First-principles data

| compound | space group | method | enthalpy of formation [eV/atom] | experiment |
|---|---|---|---|---|
| HfNi3 | Pmmn | r2SCAN+rVV10 | -0.44 | HfNi3 (P63/mmc): formation enthalpy -200 kJ/mol |
| cubic Pt7Co | Fm-3m | r²SCAN | -0.08 | - |